Simulation summary

Q: What does DFT-r2SCAN give for Pt7Ge (Fm-3m)?
A: The net magnetic moment μ is 0.00 μB per atom.

Task: estimate the SCAN result for tetragonal Ba3 O7 Zr2 (I4/mmm).
Answer: net magnetic moment μ 0.00 μB per atom

Q: What does r2SCANh give for rhombohedral Cd2 Hg1 O3 (R3̄m)?
A: The net magnetic moment μ is 0.00 μB per atom.

Q: What does DFT-PBEsol give for hexagonal Ca3 In4 Ni8 (P6₃mc)?
A: The net magnetic moment μ is 0.00 μB per atom.

Q: What does DFT-r2SCAN give for Y16Bi15CrO48 (P1) (remark: the magnetic order is undecided)?
A: The net magnetic moment μ is 0.04 μB per atom.

Q: What does r2SCAN+rVV10 give for monoclinic zinc oxysulphate (Zn₃O(SO₄)₂) (C2/c)?
A: The net magnetic moment μ is 0.00 μB per atom.

Q: What does DFT-r2SCAN give for tetragonal Ag1 Be4 Cd3 P16 Sn8 (I4̄)?
A: The net magnetic moment μ is 0.00 μB per atom.

Q: What does DFT-r2SCAN give for antiperovskite Mn₃RhN?
A: The net magnetic moment μ is 0.00 μB per atom.

Task: estimate the DFT-HSE06 result for Ca3Ga2Si3O12 (Ia-3d).
Answer: net magnetic moment μ 0.00 μB per atom

Task: estimate the DFT-r2SCAN result for CuCdVO4 (Cmcm).
Answer: net magnetic moment μ 0.00 μB per atom

Task: estimate the DFT-r2SCAN result for orthorhombic Ca4 Ge3 Ni4 (Cmcm).
Answer: net magnetic moment μ 0.00 μB per atom

Task: estimate the DFT-r2SCAN result for Zr31ReGa16 (Fmm2).
Answer: net magnetic moment μ 0.00 μB per atom

Q: What does DFT-r2SCAN give for orthorhombic Nb1 O4 Ta1 (Cmmm)?
A: The net magnetic moment μ is 0.00 μB per atom.

Q: What does DFT-r2SCAN give for okayamalite (Ca₂SiB₂O₇)?
A: The net magnetic moment μ is 0.00 μB per atom.

Task: estimate the B3LYP result for triclinic Ba7 K1 O32 W8 (P1).
Answer: net magnetic moment μ 0.02 μB per atom

Q: What does r2SCAN+rVV10 give for tetragonal Ge1 Hf1 S1 (P4/nmm)?
A: The net magnetic moment μ is 0.00 μB per atom.

Task: estimate the optB86b-vdW result for monoclinic Mo1 S6 Ta2 (Cm).
Answer: net magnetic moment μ 0.00 μB per atom

Task: estimate the DFT-PBEsol result for orthorhombic platinum digermanide (PtGe₂) (Pnnm).
Answer: net magnetic moment μ 0.00 μB per atom

Q: What does DFT-r2SCAN give for hexagonal Sc5 Tl4 (P6₃/mcm) (remark: the magnetic order is undecided)?
A: The net magnetic moment μ is 0.10 μB per atom.

Q: What does r2SCAN+U give for monoclinic Co2 O6 Sr3 (C2/c)?
A: The net magnetic moment μ is 0.00 μB per atom.
In the lab, Co2 O6 Sr3 (R-3c) shows a saturation moment per atom of 0.4091 μB (powder, in a saturating field, SQUID magnetometry).

Q: What does DFT-r2SCAN give for trigonal C1 F2 Nb2 (P3̄m1)?
A: The net magnetic moment μ is 0.00 μB per atom.

Q: What does DFT-r2SCAN give for rhombohedral C2 Hf1 Nb2 (R3̄m)?
A: The net magnetic moment μ is 0.00 μB per atom.

Q: What does DFT-r2SCAN give for rhombohedral Ag1 Ca1 F3 (R3c)?
A: The net magnetic moment μ is 0.00 μB per atom.

Q: What does r2SCAN+U give for monoclinic O5 P1 V1 Zn1 (C2/c)?
A: The net magnetic moment μ is 0.00 μB per atom.

Task: estimate the r2SCAN+rVV10 result for monoclinic Au2 Cd1 S3 Se1 Sn1 (Cm).
Answer: net magnetic moment μ 0.00 μB per atom

Task: estimate the DFT-r2SCAN result for tetragonal Ni2 P2 Th1 (P4/nmm).
Answer: net magnetic moment μ 0.00 μB per atom

Q: What does r2SCAN+rVV10 give for monoclinic In15 La1 Sb16 (Cm)?
A: The net magnetic moment μ is 0.00 μB per atom.

Q: What does DFT-r2SCAN give for MnZr23N12 (Pmm2)?
A: The net magnetic moment μ is 0.00 μB per atom.

Q: What does DFT-r2SCAN give for Mn2Fe3Ga3 (C2/m)?
A: The net magnetic moment μ is 0.33 μB per atom.

Task: estimate the r2SCAN+rVV10 result for InSiTe3 (P-31m).
Answer: net magnetic moment μ 0.00 μB per atom

Task: estimate the DFT-HSE06 result for triclinic K1 Nb4 O32 P8 Rb3 (P1̄).
Answer: net magnetic moment μ 0.00 μB per atom

Q: What does DFT-r2SCAN give for orthorhombic In1 S2 Se2 Ta2 (Imm2)?
A: The net magnetic moment μ is 0.00 μB per atom.